First-principles data

1. AgTeO [P1], -3% equibiaxial strain in (001), other strain components zero: HSE12 computed Eg 1.09 eV
2. InGaNSb [Pm]: TM (remark: doubtful) near-Fermi-level density of states (DOS, window half-width ≈ 0.2 eV) 0.198 states/eV per atom
3. Ta-V-Au compound TaVAu6 [Cmmm]: GGA-PBEsol incompressibility 185 GPa
4. Ca2PI [R3m]: PET-OMAD-S (machine-learned potential) (remark: without LO-TO splitting) maximum zone-center phonon frequency (no LO-TO splitting) 258 1/cm
5. Ti-Ni-Ag compound TiNiAg [I4mm]: PET-OMat-S (machine-learned potential) G_Hill 53.02 GPa, Hill Young's modulus EH 140.2 GPa, elastic stiffness constant C11 176.0 GPa, elastic stiffness constant C12 135.3 GPa, elastic stiffness constant C13 94.19 GPa, elastic stiffness constant C33 187.2 GPa
6. hexagonal CdTe: HISS+SOC computed Eg 1.57 eV [experimental value: CdTe (P63mc): band gap = 1.47 eV (film, UV-Vis absorption)]
7. CdBi2SiN4 [I-42m], at a pressure of 10 GPa: HSE06 average volume per atom 14.9 Å^3/atom
8. In2Ga2As3Sb [P3m1]: PET-OMat-S (machine-learned potential) formation energy -0.18 eV atom⁻¹
9. La-Pd-Ir-In compound La2PdIrIn4 [Amm2]: SOGGA near-Fermi-level density of states (DOS, window half-width ≈ 0.4 eV) 0.575 states/eV per atom, enthalpy of mixing ΔH_mix from the Cmcm end members LaIrIn2 and LaPdIn2 4.932 meV atom⁻¹
10. Sr2N2Cl [C2/c], on the lattice of Ba2N2Cl: GGA-PBEsol avg. NN distance rNN 2.110 angstrom, average distance from the Sr site to its 5 nearest neighbors 2.688 angstrom
11. Cu2HfP2 [P-3m1]: r²SCAN formation energy -0.71 eV atom⁻¹
12. 2H-WSe2, at a pressure of 1.5 GPa: vdW-DF average volume per atom 22.3 Å^3/atom [experimental value: WSe2 (P63/mmc) at ambient pressure: volume = 20.26 Å³/atom (diffraction)]